When ordered AgIn0.5Ga0.5Te2 (I-4) is calculated with HSE06 hybrid DFT, the computed minimum vertical gap between the valence and conduction bands is 1.13 eV and the computed energy gap including spin-orbit interaction is 0.90 eV. In experiments on AgIn0.5Ga0.5Te2 (alloy, I-42d), the band gap is 1.12 eV (film, 295 K, optical absorption edge) and the band gap is 1.16 eV (film, 295 K, optical absorption edge).

When the (001) surface of Ca2IrO5 (Pnma) is calculated with r²SCAN+rVV10, the VBM depth below vacuum is 4.3 eV.